When anatase (TiO2) (-0.5% [100] uniaxial strain) is calculated with revM06, the onset of strong absorption (10 per μm) is 6.200 eV, the reflectance at 589 nm is 12.77 %, the refractive index at 589 nm is 2.112, the extinction coefficient at 589 nm is 0.000, the refractive index at 193 nm is 2.944 and the extinction coefficient at 193 nm is 0.278. Experiment gives unstrained TiO2 (anatase, I41/amd) a refractive index of 2.5.
We ran vdW-DF2 on Pb7Se3Te4 (R-3m) (+1.6% uniaxial strain along [0001]) and found that its electron effective mass is 0.14 electron masses.
When B7P3As2Sb2 (R3m, No. 160) is calculated with TASK, the hole mass (harmonic mean over directions) is 0.293 m_e.
We ran GFN1-xTB (tight binding) on WSSe (P-6m2, No. 187) (ordered P-6m2 structure with 0% unlike-atom pairs) (remark: doubtful: it relaxed to a cell whose proportions differ from the given one's by over 8%) and found that its volume is 17.9 Å³ per atom.
When SnPb3Se3Te (Amm2, No. 38) (under biaxial strain of -1% in the (001) plane) is calculated with CAM-B3LYP (remark: doubtful: the run may have ended in a false, metastable or unconverged electronic or spin state), the theoretical smallest direct gap is 0.693 eV.
When Nb3CrAl2C2 (P3m1) is calculated with DFT (PBEsol), the volume is 13.5 Å³ per atom.
We ran HSE06+D3(BJ) on C9H5N (P-1) and found that its theoretical band gap is 3.81 eV.
When PbAt2 (P6_3mc, No. 186) is calculated with GAM (remark: doubtful: it includes the strain energy of another functional's geometry), the formation energy is -0.76 eV per atom.
We ran DFT (PBEsol) on HgPd5 (C2/m, No. 12) and found that its density is 13.25 g/cm³, its mean distance to the nearest neighbour is 2.768 Å, its lattice constant a is 4.824 Å, its lattice constant b is 8.355 Å, its lattice constant c is 4.831 Å and its β of the conventional cell is 109.5 °.
We ran TPSS on Ge4SSe2Te (I-4m2) and found that its theoretical band gap is 0.00 eV.
We ran r2SCAN meta-GGA on Ag3NiCo2 (P3m1, No. 156) (under biaxial strain of -1% in the (0001) plane) and found that its density of states within about 0.2 eV of the Fermi level is 0.749 states/eV per atom, its spin polarisation near the Fermi level is -63.98 % and its largest spin moment on one atom is 2.014 μB.
We ran DFT (PBEsol) on MgSc2ZrO6 (R3) and found that its static dielectric constant is 18.3.
We ran r²SCAN+D3(BJ)-ATM on C6FCl2N3O6 (C2, No. 5) (pressurized to 1.5 GPa) (remark: doubtful) and found that its hole mass (harmonic mean over directions) is 3.946 m_e.
We ran r2SCAN meta-GGA on Ba2Co2Rh2As3P (C2) (at 4.5 GPa) and found that its lattice constant a is 5.479 Å, its lattice constant b is 12.72 Å, its lattice constant c is 5.478 Å, its density is 7.426 g/cm³, its mean distance to the nearest neighbour is 2.484 Å and its mean distance from the Co site to its 4 nearest neighbours is 2.342 Å.
When CrAgLiO4 (I-4, No. 82) is calculated with revTPSS, the theoretical smallest direct gap is 1.589 eV.
When CdO (Fm-3m, No. 225) is calculated with DFT-LDA, the volume is 12.6 Å³ per atom. As measured, it has a volume of 12.95 Å³/atom (diffraction).
When AuAgPt8 (P2/m, No. 10) is calculated with PBEsol+SOC, the density of states within about 0.2 eV of the Fermi level is 1.248 states/eV per atom.
We ran optPBE-vdW on NiRh2Se6 (C2/m, No. 12) and found that its theoretical band gap is 0.00 eV.
When Ge4SnSTe4 (R-3m) is calculated with PET-OMAD-S (machine-learned potential), the formation energy is -0.14 eV per atom.
We ran r2SCAN meta-GGA on SnAu6Sr2 (C2/m, No. 12) and found that its formation energy is -0.56 eV per atom.
When Al2In4Sb3As3 (P-4m2, No. 115) is calculated with GAM, the volume is 32.1 Å³ per atom.
When Mo5Ni (Cmmm, No. 65) is calculated with SevenNet-l3i5 (machine-learned potential), the bulk modulus is 229 GPa.
We ran PBEsol+SOC on MnNi5Al (P4/mmm) (remark: not the ground state) and found that its magnetic moment is 0.00 μB per atom.
When Ba2ScN4 (I4/mmm) is calculated with DFT (PBEsol), the volume is 17.3 Å³ per atom.
When ZnInI3 (C2/m, No. 12) is calculated with r²SCAN+rVV10, the lattice constant a is 13.01 Å, the lattice constant b is 10.45 Å, the lattice constant c is 5.614 Å, the density is 4.883 g/cm³, the mean distance to the nearest neighbour is 2.736 Å and the β of the conventional cell is 90.22 °.
When HfHgN2 (P3m1, No. 156) is calculated with DFT-LDA, the volume is 13.4 Å³ per atom.
We ran SevenNet-0 (machine-learned potential) on Nb4Li3NaO12 (Im-3m, No. 229) and found that its lowest optical phonon at the zone centre (negative if imaginary) is -257.4 cm⁻¹.
We ran DFT (PBEsol) on Mn3Si2Te6 (P-31c, No. 163) (pressurized to 3 GPa) (remark: not the ground state) and found that its density of states within about 0.4 eV of the Fermi level is 0.593 states/eV per atom, its spin polarisation near the Fermi level is -14.00 % and its largest spin moment on one atom is 3.469 μB. Measurements on Mn3Si2Te6 (P-31c) at ambient pressure find an ordered moment of 4.2 μB (single crystal, for Mn, 4 K, single-crystal neutron diffraction).
When YOBr (R-3m, No. 166) is calculated with rev-vdW-DF2, the bulk modulus is 40 GPa.
When β-Li3N (P6_3/mmc, No. 194) is calculated with BLYP, the volume is 9.1 Å³ per atom. Experiment gives Li3N (P6/mmm) a volume of 11.36 Å³/atom (diffraction).
We ran LDA (VWN) on Pt2In (P63/mmc) (-2% biaxial strain in the (0001) plane) and found that its density of states within about 0.2 eV of the Fermi level is 0.270 states/eV per atom.
We ran BEEF-vdW on TiLiNaTeO6 (R3, No. 146) and found that its volume is 12.5 Å³ per atom.